First-principles data

## orthorhombic titanium nickel boride (TiNiB) in Cmcm, no. 63
DFT (PBEsol) results
atomic volume: 10.2 A^3/atom

## tetragonal V-Au compound VAu4 in I4/m, no. 87
HSE06 hybrid DFT results
remark: not the ground state
atomic volume: 17.0 A^3/atom

## hexagonal Ba-Cu-Au compound Ba2CuAu in P6_3/mmc, no. 194, +0.75% uniaxial deformation along [1-100]
DFT (PBEsol) results
atomic volume: 36.1 A^3/atom

## trigonal AlIn2NSb2 in P3m1, no. 156, 2 GPa
r2SCAN+rVV10 results
atomic volume: 24.9 A^3/atom

## cubic cadmium lead selenide (CdPb3Se4) in Pm-3m, no. 221
PET-OMat-S (machine-learned potential) results
atomic volume: 28.7 A^3/atom

## trigonal titanium vanadium aluminum carbide (Ti3VAl2C2) in P3m1, no. 156
HSE12 results
atomic volume: 13.0 A^3/atom

## rhombohedral beryllium mercury zinc sulfide (BeHgZn2S4) in R3m, no. 160, +0.75% uniaxial deformation along [1-100]
DFT (PBEsol) results
atomic volume: 19.3 A^3/atom

## orthorhombic Mg-Sc-In compound MgSc2In in Cmcm, no. 63
r2SCAN meta-GGA results
atomic volume: 22.4 A^3/atom

## trigonal HfLuSbO6 in P312, no. 149
r2SCAN meta-GGA results
atomic volume: 12.9 A^3/atom

## monoclinic AlGa4InNAs5 in Cm, no. 8
PET-OMat-S (machine-learned potential) results
atomic volume: 22.2 A^3/atom

## orthorhombic AgNCO in Cmcm, no. 63
r2SCAN+D4 results
atomic volume: 14.8 A^3/atom

## rhombohedral Zn4CdSe2Te3 in R3m, no. 160, -1% uniaxial deformation along [1-100]
r2SCAN+D4 results
atomic volume: 26.9 A^3/atom

## TiRu2MoN4 in P3m1
DFT (PBEsol) results
atomic volume: 9.8 A^3/atom

## Nb2WO8 in Cm
DFT (PBEsol) results
atomic volume: 13.9 A^3/atom

## PoGa2S4 in I4/m
DFT (PBEsol) results
atomic volume: 23.4 A^3/atom

## tetragonal HfTi3CN3 in P4mm, no. 99
MS1 results
atomic volume: 10.3 A^3/atom

## Zn2Al7 in P-31m
DFT (PBEsol) results
atomic volume: 15.8 A^3/atom

## tetragonal Y-Ti-Ru compound Y3TiRu4 in P4/mmm, no. 123
PET-OMat-S (machine-learned potential) results
atomic volume: 18.3 A^3/atom

## tetragonal copper silver bromide (CuAgBr2) in P-4m2, no. 115
r2SCAN meta-GGA results
atomic volume: 26.1 A^3/atom

## rhombohedral sodium manganese hydride (Na3MnH6) in R-3, no. 148, -2.4% (11-20) biaxial strain
r2SCAN+rVV10 results
atomic volume: 10.1 A^3/atom

## Cu3Au-type Ir3V
SevenNet-l3i5 (machine-learned potential) results
atomic volume: 14.2 A^3/atom
measured: volume = 13.85 Å³/atom (diffraction)

## CsCP in R3m
HSE06 hybrid DFT results
atomic volume: 42.4 A^3/atom

## rhombohedral SnLuSbTe4 in R3m, no. 160
optPBE-vdW results
atomic volume: 33.9 A^3/atom

## tetragonal Ag-Cu-Al compound AgCuAl2 in I-4m2, no. 119
HSE06 hybrid DFT results
atomic volume: 15.2 A^3/atom